We ran r²SCAN on the (110) surface of A15 Mo3Si (Pm-3n) and found that its γ_surf is 2.8 J/m2.
When orthorhombic ZnTi6N4 (Cmcm) is calculated with anisotropic Eliashberg theory in r²SCAN, the anisotropic Migdal–Eliashberg critical temperature Tc (r²SCAN, SOC-corrected where applicable) is 0.7 K.
When delafossite copper gallium oxide (R-3m) is calculated with r²SCANh, the mean atomic volume is 11 A^3/atom. Measurements on CuGaO2 (R-3m) find a volume of 11.32 Å³/atom (diffraction).
When monoclinic silver orthovanadate (C2/c) is calculated with HSE06, the computed band gap is 2.4 eV.